Computed values

Calculations on hcp Ag (P63/mmc) with SevenNet-0 (machine-learned potential) yield a volume per atom of 18 A^3/atom. As measured, it has a volume of 17.81 Å³/atom (diffraction).
Calculations on BiSbS3 (C2/m) with PET-OMAD-S+D3(BJ) (machine-learned potential) yield a ΔE_f of -0.4 eV per atom.
Calculations on a nanosheet of Bi3SbTe6 (+1.2% biaxial strain in its plane) with PET-OMat-S (machine-learned potential) yield a ΔE vs. the undeformed cell of 1.860 meV per atom and a mean normal membrane stress (tension positive) of 0.716 N/m.
With PBE, we obtain for CuAu-ordered GaAlAs2 (P-4m2) (+2% biaxial strain in the (001) plane, other dimensions held) a ΔE vs. the undeformed cell of 8.060 meV per atom and a mean in-plane stress (negative in compression) of 2.694 GPa.